According to PET-OMat-S (machine-learned potential), MgV2P2O10 (No. 12) (+1% [010] uniaxial strain) has a volume per atom of 12.3 A^3/atom.

According to DFT (PBEsol), hexagonal ZrO (No. 189) has a volume per atom of 12.5 A^3/atom. In experiments on ZrO (Fm-3m), the volume is 12.33 Å³/atom (diffraction).